{"formula": "CdMgTe2", "sg": "I-42d, No. 122", "xc": "revPBE+D3(BJ)", "enthalpy of formation [eV/atom]": -0.52}
{"formula": "I6PbSn", "sg": "R3, No. 146", "xc": "optB88-vdW", "remark": "doubtful: it includes the strain energy of another functional's geometry", "enthalpy of formation [eV/atom]": -0.80}
{"formula": "Sb2SeTe2", "sg": "R3m, No. 160", "case": "2D form, 1 layer", "xc": "PBE+D3(BJ)", "enthalpy of formation [eV/atom]": -0.07}
{"formula": "Sn4Ge3", "sg": "C2/m", "xc": "optB88-vdW", "remark": "doubtful: it includes the strain energy of another functional's geometry", "enthalpy of formation [eV/atom]": 0.24}
{"formula": "PbSSeSn", "sg": "R3m, No. 160", "xc": "DFT (LDA)", "remark": "doubtful: it includes the strain energy of another functional's geometry", "enthalpy of formation [eV/atom]": -0.48}
{"formula": "low cristobalite (silicon(IV) oxide)", "xc": "DFT-r2SCAN", "remark": "doubtful: it includes the strain energy of another functional's geometry", "enthalpy of formation [eV/atom]": -3.05, "measured": "formation enthalpy -3.142 eV/atom (α-cristobalite, 298 K)"}
{"formula": "Hf4ZrC5", "sg": "R-3m", "xc": "PET-OMat-S (machine-learned potential)", "enthalpy of formation [eV/atom]": -0.99}
{"formula": "AsCdPSn", "sg": "Cc, No. 9", "xc": "DFT-PBEsol", "enthalpy of formation [eV/atom]": -0.09}
{"formula": "GeSSeSn", "sg": "Pmc2_1, No. 26", "xc": "DFT-PBEsol", "enthalpy of formation [eV/atom]": -0.38}
{"formula": "ferroelectric lithium metatantalate", "xc": "WC", "remark": "doubtful: it includes the strain energy of another functional's geometry", "enthalpy of formation [eV/atom]": -2.87, "measured": "formation enthalpy -1416 kJ/mol (rhombohedral, powder, 298 K, oxide melt solution calorimetry with thermochemical cycle)"}
{"formula": "ZnTiO3 (zinc metatitanate)", "sg": "Pna2_1, No. 33", "xc": "DFT-PBE", "enthalpy of formation [eV/atom]": -2.31, "measured": "ZnTiO3 (R-3): formation enthalpy -309.1 kcal/mol, or -2.681 eV/atom (298 K)"}
{"formula": "AgCs2CuO2", "sg": "C2/m, No. 12", "xc": "MACE-MPA-0 (machine-learned potential)", "enthalpy of formation [eV/atom]": -0.96}